Calculated properties

K₃NaTe₂O₈ (P3̄m1); r²SCAN+rVV10; electron effective mass m*: 0.55 mₑ
Au₃Cd₂ (C2/m); SevenNet-0 (machine-learned potential); incompressibility: 90 GPa
Hf₄AuCu (100) surface (C2/m), t_film = 5.7 Å; revPBE (remark: doubtful: it includes the strain energy of another functional's geometry); γ_surf: 2.81 J/m²
HfSSe (P21/m), sheet, 1 layer; HSE06@PBE; E_vac − E_CBM: 4.62 eV
Al4Sb3As (P-43m); DFT (PBEsol) (remark: doubtful); average ε∞: 11.78
TiTaAl₂ (Amm2), neutral vacant tantalum site (site 3 of 3), supercell size: 24 atoms, reference: pure elements; vdW-DF (remark: doubtful: it includes the strain energy of another functional's geometry); ΔEf: 1.14 eV
zirconium diselenide (P2₁/c), substitutional nitrogen on the selenium site (4-fold site), 1/16 substitution; DFT-LDA; energy of substitution: 0.85 eV
BiInSe3 (R3m); HSE06@PBE; theoretical VBM–CBM gap: 0.85 eV; vs measured: BiInSe3 (alloy, R-3m): band gap 0.85 eV (film, optical)
alpha-quartz BeF2 (P3121), (0001) surface, 8.7 Å film; DFT (PBEsol); γ_surf: 0.88 J/m²
alpha-cristobalite GeO2 (P41212); DFT (PBE); enthalpy of formation: -1.60 eV/atom; vs measured: GeO2 (phase not stated): formation enthalpy -128.6 kcal/mol (298 K)
CaCH₂O₃Cl (C2/m), substitutional scandium on the calcium site, 1/4 substitution; DFT (PBEsol); energy of substitution: 0.86 eV
Pb₃Cd₂SeTe₄ (112̄0) surface (R3̄m), t_film = 8.8 Å; DFT (PBEsol); ionization potential: 4.80 eV